We ran r²SCAN+rVV10 on K3TeCl (P2_1/m) and found that its theoretical lowest direct bandgap is 1.83 eV.

When Na2ZrGe2O7 (P-1) is calculated with hybrid DFT (HSE06), the theoretical lowest direct bandgap is 5.68 eV.

We ran r²SCAN+U on Ca4MnO5 (I4/m) and found that its theoretical lowest direct bandgap is 3.47 eV.

When Cs2Ba2O3 (R-3m) is calculated with hybrid DFT (HSE06), the theoretical lowest direct bandgap is 2.92 eV.

We ran r²SCAN+rVV10 on CaHgZn2Te4 (I-42m) and found that its theoretical lowest direct bandgap is 1.40 eV.

When trirutile LiFe2F6 (P4_2nm) is calculated with r²SCAN+U, the theoretical lowest direct bandgap is 0.98 eV.

We ran hybrid DFT (HSE06) on SrZn(CO3)2 (R-3) and found that its theoretical lowest direct bandgap is 6.81 eV.

When Zn3BeS4 (R3m) is calculated with hybrid DFT (HSE06), the theoretical lowest direct bandgap is 3.75 eV, the calculated density is 3.73 g/cc and the energy relative to competing phases is 45 meV/atom.

We ran hybrid DFT (HSE06) on CaMn2SnO6 (R3) and found that its theoretical lowest direct bandgap is 2.71 eV, its calculated density is 5.22 g/cc and its energy relative to competing phases is 80 meV/atom.

We ran hybrid DFT (HSE06) on tetragonal Ru2Si3 and found that its theoretical lowest direct bandgap is 0.82 eV, its calculated density is 7.03 g/cc and its energy relative to competing phases is 24 meV/atom. As measured, it has a band gap of 0.44 eV (tetragonal (high-temperature), high-temperature phase, from resistivity, resistivity vs temperature) and a density of 6.96 g/cm³ (tetragonal, 300 K).

We ran hybrid DFT (HSE06) on K2Na(O2)2 (Ibam) and found that its theoretical lowest direct bandgap is 0.36 eV.

When Ga2AlPSe3 (Cm) is calculated with hybrid DFT (HSE06), the theoretical lowest direct bandgap is 1.65 eV and the theoretical energy gap including spin-orbit interaction is 1.58 eV.

When double perovskite Ba2YSbO6 is calculated with DFT (r2SCAN), the theoretical lowest direct bandgap is 4.76 eV.

When Sr5Cu2O8 (I4/mmm) is calculated with DFT (r2SCAN), the theoretical lowest direct bandgap is 0.82 eV and the theoretical energy gap including spin-orbit interaction is 0.83 eV.

We ran hybrid DFT (HSE06) on Bi2CoFeO6 (P4mm) and found that its theoretical lowest direct bandgap is 3.16 eV, its calculated density is 7.88 g/cc and its energy relative to competing phases is 30 meV/atom.

When LiAs (P21/c) is calculated with hybrid DFT (HSE06), the theoretical lowest direct bandgap is 1.24 eV.

When Na2PdSe2 (Cmc2_1) is calculated with HSE06+D3, the theoretical lowest direct bandgap is 2.21 eV, the calculated density is 4.96 g/cc and the energy relative to competing phases is -43 meV/atom.

We ran hybrid DFT (HSE06) on wollastonite-type CaGeO3 and found that its theoretical lowest direct bandgap is 5.56 eV, its calculated density is 3.66 g/cc and its energy relative to competing phases is -14 meV/atom. In experiments on it, the density is 3.75 g/cm³ (wollastonite type).

We ran hybrid DFT (HSE06) on LiMo2O4 (Imm2) and found that its theoretical lowest direct bandgap is 1.56 eV, its calculated density is 6.01 g/cc and its energy relative to competing phases is 38 meV/atom.

When CaSb2O6 (Pbcn) is calculated with hybrid DFT (HSE06), the theoretical lowest direct bandgap is 2.60 eV, the calculated density is 5.52 g/cc and the energy relative to competing phases is 146 meV/atom.

When BaBiF5 (C2/c) is calculated with hybrid DFT (HSE06), the theoretical lowest direct bandgap is 5.90 eV.

We ran hybrid DFT (HSE06) on Rb2Ca(TeO3)2 (R-3m) and found that its theoretical lowest direct bandgap is 5.00 eV.

When CdZr(PO4)2 (C2/m) is calculated with hybrid DFT (HSE06), the theoretical lowest direct bandgap is 5.80 eV, the calculated density is 4.06 g/cc and the energy relative to competing phases is 35 meV/atom.

When MgPtO3 (R-3) is calculated with hybrid DFT (HSE06), the theoretical lowest direct bandgap is 3.95 eV and the theoretical energy gap including spin-orbit interaction is 3.84 eV.

We ran hybrid DFT (HSE06) on ordered GeSe0.5S0.5 (P2_1/m) and found that its theoretical lowest direct bandgap is 1.57 eV. In the lab, GeSe0.5S0.5 (alloy, Pnma) shows a smallest direct gap of 1.38 eV (polarised absorption and photoreflectance).

We ran hybrid DFT (HSE06) on Be2PN3 (Cmc2_1) and found that its theoretical lowest direct bandgap is 6.47 eV.

We ran hybrid DFT (HSE06) on Sn4S5 (C2/m) and found that its theoretical lowest direct bandgap is 1.10 eV and its theoretical energy gap including spin-orbit interaction is 1.09 eV.

When RbCO2F (P21/c) is calculated with hybrid DFT (HSE06), the theoretical lowest direct bandgap is 7.24 eV.

When In2S3 (R-3c) is calculated with hybrid DFT (HSE06), the theoretical lowest direct bandgap is 1.62 eV. As measured, In2S3 (β, I41/amd) has a smallest direct gap of 2.03 eV (300 K, optical).

When LiVMoO6 (Cm) is calculated with hybrid DFT (HSE06), the theoretical lowest direct bandgap is 4.21 eV and the theoretical energy gap including spin-orbit interaction is 4.15 eV.

We ran hybrid DFT (HSE06) on Rb2LiCl3 (Cmcm) and found that its theoretical lowest direct bandgap is 6.58 eV.

We ran hybrid DFT (HSE06) on NaCdAs (P4/nmm) and found that its theoretical lowest direct bandgap is 0.44 eV.